Computed values

In experiments on Ag2Te (P21/c), the Debye temperature is 150 K (α, monoclinic, 80 K). DFT (LDA) predicts that hessite (silver(I) telluride) has a Hill-averaged shear modulus GH of 19.85 GPa, an E_VRH of 54.95 GPa, a Voigt-Reuss-Hill Poisson ratio ν_VRH of 0.384, a polycrystalline longitudinal sound velocity of 3.454 km/s, a transverse sound velocity vt of the polycrystalline aggregate of 1.500 km/s and a Debye temperature from elastic constants of 181.3 K.

DFT (LDA) gives AuCu3-type YIn3 a Hill-averaged shear modulus GH of 32.68 GPa, an E_VRH of 84.68 GPa, an elastic stiffness c11 of 109.6 GPa, an elastic stiffness c12 of 48.77 GPa, an elastic stiffness c44 of 34.30 GPa and a Voigt-Reuss-Hill Poisson ratio ν_VRH of 0.296.

PET-OMat-S (machine-learned potential) predicts that CoCu (space group Fd-3m) has a Hill-averaged shear modulus GH of 70.74 GPa, an E_VRH of 186.3 GPa, a maximum zone-centre phonon frequency ω_max of the modelled cell of 278.9 1/cm, an energy per atom referenced to the R-3m atomic arrangement of -3.256 meV/atom, a Voigt-Reuss-Hill Poisson ratio ν_VRH of 0.316 and a polycrystalline longitudinal sound velocity of 5.410 km/s.

PET-OMat-S (machine-learned potential) predicts that TaNb2C3 (space group C2/c) has a Hill-averaged shear modulus GH of 163.3 GPa, an E_VRH of 413.5 GPa, a maximum zone-centre phonon frequency ω_max of the modelled cell of 643.2 1/cm and an energy per atom referenced to the Immm atomic arrangement of 0.779 meV/atom.

PET-MAD-S 1.6 (machine-learned potential) predicts that Tl2As2TiS6 (space group P-3) has a Hill-averaged shear modulus GH of 15.52 GPa, an E_VRH of 39.96 GPa, an elastic stiffness c11 of 82.00 GPa, an elastic stiffness c12 of 36.97 GPa, an elastic stiffness c13 of 13.06 GPa and an elastic stiffness c33 of 32.46 GPa.

PET-OMat-S (machine-learned potential) predicts that ScNi2In (space group Fm-3m) has a Hill-averaged shear modulus GH of 47.94 GPa, an E_VRH of 127.1 GPa, an elastic stiffness c11 of 156.8 GPa, an elastic stiffness c12 of 103.8 GPa, an elastic stiffness c44 of 71.25 GPa and a Voigt-Reuss-Hill Poisson ratio ν_VRH of 0.326.

PET-OMat-S (machine-learned potential) predicts that Mn6PtAl2 (space group P-62m) has a Hill-averaged shear modulus GH of 39.40 GPa, an E_VRH of 94.16 GPa, an elastic stiffness c11 of 173.3 GPa, an elastic stiffness c12 of 83.29 GPa, an elastic stiffness c13 of -29.67 GPa and an elastic stiffness c33 of 116.1 GPa.

MACE-MPA-0 (machine-learned potential) gives MnNiAs2 (space group P-3m1) (remark: not the ground state; doubtful: it relaxed to a cell whose proportions differ from the given one's by over 8%) a Hill-averaged shear modulus GH of 60.66 GPa, an E_VRH of 150.9 GPa, an elastic stiffness c11 of 183.8 GPa, an elastic stiffness c12 of 77.50 GPa, an elastic stiffness c13 of 59.35 GPa and an elastic stiffness c33 of 138.7 GPa.

When AlN (P63mc) is measured, the shear modulus is 127 GPa (typical polycrystalline ceramic, density 3.23 g/cm3), the Young's modulus is 345 GPa (hexagonal), the C11 is 390 GPa (hexagonal, single crystal, extracted by fitting measured SAW data, surface acoustic wave velocities), the C12 is 148.5 GPa (single crystal, ultrasonic pulse-echo) and the C13 is 100 GPa (wurtzite, 300 K). DFT (LDA) predicts that wurtzite aluminum nitride (space group P6_3mc) has a Hill-averaged shear modulus GH of 123.7 GPa, an E_VRH of 309.1 GPa, an elastic stiffness c11 of 387.0 GPa, an elastic stiffness c12 of 138.9 GPa and an elastic stiffness c13 of 106.7 GPa.

DFT (PBEsol) predicts that BaCd2P2 (space group P-3m1) has a Hill-averaged shear modulus GH of 34.96 GPa, an E_VRH of 87.39 GPa, an elastic stiffness c11 of 112.8 GPa, an elastic stiffness c12 of 33.30 GPa and an elastic stiffness c13 of 33.23 GPa.

Measurements on Pt (Fm-3m) find a shear modulus of 64 GPa (approximate, sample dependent), a Young's modulus of 169 GPa (polycrystal, 293 K, annealed at 700 °C, dynamic), a C11 of 346.7 GPa (fcc, 298 K), a C12 of 245.8 GPa (single crystal, 300 K, inelastic X-ray scattering), a C44 of 76.5 GPa (single crystal, 300 K) and a Poisson's ratio of 0.39. CHGNet 0.3.0 (machine-learned potential) predicts that platinum (space group Fm-3m) has a Hill-averaged shear modulus GH of 27.42 GPa, an E_VRH of 79.19 GPa, an elastic stiffness c11 of 256.4 GPa, an elastic stiffness c12 of 226.6 GPa, an elastic stiffness c44 of 41.24 GPa and a Voigt-Reuss-Hill Poisson ratio ν_VRH of 0.444.

DFT (r2SCAN) gives ordered CuIn0.5Ga0.5O2 (space group P-3m1) a Hill-averaged shear modulus GH of 46.74 GPa, an E_VRH of 127.2 GPa, an elastic stiffness c11 of 200.8 GPa, an elastic stiffness c12 of 92.06 GPa and an elastic stiffness c13 of 111.2 GPa.

SevenNet-l3i5+D3(BJ) (machine-learned potential) predicts that Nb2Mo2O11 (space group R-3m) has a Hill-averaged shear modulus GH of 23.02 GPa, an E_VRH of 58.61 GPa, an elastic stiffness c11 of 128.6 GPa, an elastic stiffness c12 of 61.83 GPa, an elastic stiffness c13 of 24.76 GPa and an elastic stiffness c33 of 29.85 GPa.

PET-OMat-S (machine-learned potential) gives YInGaSb3 (space group C2/m) a Hill-averaged shear modulus GH of 12.18 GPa, an E_VRH of 33.25 GPa, a Voigt-Reuss-Hill Poisson ratio ν_VRH of 0.365, a polycrystalline longitudinal sound velocity of 2.979 km/s, a transverse sound velocity vt of the polycrystalline aggregate of 1.375 km/s and a Debye temperature from elastic constants of 152.9 K.

AM05 gives FeSi-type osmium monosilicide (space group P2_13) a Hill-averaged shear modulus GH of 94.55 GPa, an E_VRH of 251.0 GPa, an elastic stiffness c11 of 300.1 GPa, an elastic stiffness c12 of 212.9 GPa and an elastic stiffness c44 of 157.8 GPa.

MACE-MPA-0 (machine-learned potential) predicts that LaBi (space group Fm-3m) (on the lattice of LaSb) has a Hill-averaged shear modulus GH of 30.57 GPa, an E_VRH of 77.20 GPa, an elastic stiffness c11 of 135.3 GPa, an elastic stiffness c12 of 13.65 GPa, an elastic stiffness c44 of 18.54 GPa and a Voigt-Reuss-Hill Poisson ratio ν_VRH of 0.263.

PET-OMAD-S (machine-learned potential) gives Al2NAs (space group P-4m2) a Hill-averaged shear modulus GH of 54.56 GPa, an E_VRH of 141.1 GPa, an elastic stiffness c11 of 189.6 GPa, an elastic stiffness c12 of 61.77 GPa, an elastic stiffness c13 of 89.23 GPa and an elastic stiffness c33 of 163.9 GPa.

In the lab, BaB6 (Pm-3m) shows a Young's modulus of 385 GPa (298 K). DFT (PBEsol) gives barium hexaboride (space group Pm-3m) a Hill-averaged shear modulus GH of 134.1 GPa, an E_VRH of 310.4 GPa, an elastic stiffness c11 of 396.0 GPa, an elastic stiffness c12 of 28.67 GPa, an elastic stiffness c44 of 108.4 GPa and a Voigt-Reuss-Hill Poisson ratio ν_VRH of 0.158.

When GeTe (R3m) is measured, the shear modulus is 23.4 GPa (ultrasonic pulse-echo time of flight) and the Young's modulus is 50.9 GPa (resonant ultrasound spectroscopy at room temperature). DFT (r2SCAN) gives rhombohedral germanium monotelluride a Hill-averaged shear modulus GH of 23.83 GPa, an E_VRH of 57.08 GPa, an elastic stiffness c11 of 92.05 GPa, an elastic stiffness c12 of 19.36 GPa and an elastic stiffness c13 of 17.37 GPa.

SevenNet-0+D3(BJ) (machine-learned potential) predicts that lithium bismuthate (space group R-3) has a Hill-averaged shear modulus GH of 24.21 GPa, an E_VRH of 65.21 GPa, an elastic stiffness c11 of 155.5 GPa, an elastic stiffness c12 of 73.65 GPa, an elastic stiffness c13 of 31.17 GPa and an elastic stiffness c33 of 93.62 GPa.

SevenNet-l3i5 (machine-learned potential) predicts that ordered Si0.5Ge0.5 (space group P6_3/mmc) has a Hill-averaged shear modulus GH of 16.85 GPa, an E_VRH of 47.05 GPa, an elastic stiffness c11 of 80.75 GPa, an elastic stiffness c12 of 64.90 GPa, an elastic stiffness c13 of 74.62 GPa and an elastic stiffness c33 of 118.4 GPa.

PET-OMat-S (machine-learned potential) gives NiPtCu (space group P3m1) a Hill-averaged shear modulus GH of 79.44 GPa, an E_VRH of 209.4 GPa, an elastic stiffness c11 of 338.5 GPa, an elastic stiffness c12 of 138.4 GPa, an elastic stiffness c13 of 117.0 GPa and an elastic stiffness c33 of 309.7 GPa.

SevenNet-l3i5 (machine-learned potential) predicts that Li2SnTeO6 (space group R3) has a Hill-averaged shear modulus GH of 79.14 GPa, an E_VRH of 195.1 GPa, an elastic stiffness c11 of 217.2 GPa, an elastic stiffness c12 of 59.70 GPa, an elastic stiffness c13 of 78.95 GPa and an elastic stiffness c33 of 226.4 GPa.

PET-MAD-S 1.6 (machine-learned potential) gives ordered AlP0.5As0.5 (space group C2) a Hill-averaged shear modulus GH of 43.43 GPa, an E_VRH of 108.7 GPa, a Voigt-Reuss-Hill Poisson ratio ν_VRH of 0.251, an empirically predicted hardness HV of 6.557 GPa, a polycrystalline longitudinal sound velocity of 6.538 km/s and a transverse sound velocity vt of the polycrystalline aggregate of 3.768 km/s.

DFT (PBE) gives ordered K0.5Li0.5TaO3 (space group Pmm2) a Hill-averaged shear modulus GH of 85.13 GPa and an E_VRH of 214.7 GPa.

PET-MAD-S 1.6 (machine-learned potential) predicts that Sn3CGe2 (space group Cm) has a Hill-averaged shear modulus GH of 32.78 GPa, an E_VRH of 84.13 GPa, a Voigt-Reuss-Hill Poisson ratio ν_VRH of 0.283, an empirically predicted hardness HV of 4.949 GPa, a polycrystalline longitudinal sound velocity of 4.280 km/s and a transverse sound velocity vt of the polycrystalline aggregate of 2.353 km/s.

PET-OMAD-S (machine-learned potential) predicts that Al3PAs2 (space group Cc) has a Hill-averaged shear modulus GH of 37.51 GPa, an E_VRH of 95.92 GPa, a maximum zone-centre phonon frequency ω_max of the modelled cell of 413.3 1/cm, an energy per atom referenced to the Imm2 atomic arrangement of -0.492 meV/atom, a Voigt-Reuss-Hill Poisson ratio ν_VRH of 0.279 and an empirically predicted hardness HV of 5.664 GPa.

MACE-MPA-0 (machine-learned potential) gives Cr3FeO6 (space group R3) a Hill-averaged shear modulus GH of 78.85 GPa, an E_VRH of 198.1 GPa, an elastic stiffness c11 of 238.7 GPa, an elastic stiffness c12 of 87.45 GPa, an elastic stiffness c13 of 85.36 GPa and an elastic stiffness c33 of 223.7 GPa.

PET-MAD-S 1.6 (machine-learned potential) gives ZnAl2P2I2 (space group P1) a Hill-averaged shear modulus GH of 17.10 GPa, an E_VRH of 41.89 GPa, a maximum zone-centre phonon frequency ω_max of the modelled cell of 494.2 1/cm, an energy measured from that of the C2 ordering with an unlike-pair fraction of 50% of 5.121 meV/atom, a Voigt-Reuss-Hill Poisson ratio ν_VRH of 0.225 and a polycrystalline longitudinal sound velocity of 3.585 km/s.

PET-OMAD-S (machine-learned potential) predicts that ordered Ta0.25Nb0.75C (space group P-6m2) has a Hill-averaged shear modulus GH of 77.07 GPa and an E_VRH of 208.3 GPa.

DFT (PBEsol) gives Mg6WTeO12 (space group R-3) a Hill-averaged shear modulus GH of 68.43 GPa, an E_VRH of 175.7 GPa, an elastic stiffness c11 of 235.2 GPa, an elastic stiffness c12 of 91.98 GPa and an elastic stiffness c13 of 89.58 GPa.

PET-OMat-S (machine-learned potential) gives TiMoNi3Al3 (space group R3m) a Hill-averaged shear modulus GH of 48.31 GPa, an E_VRH of 131.0 GPa, an elastic stiffness c11 of 240.5 GPa, an elastic stiffness c12 of 137.4 GPa, an elastic stiffness c13 of 86.69 GPa and an elastic stiffness c33 of 259.0 GPa.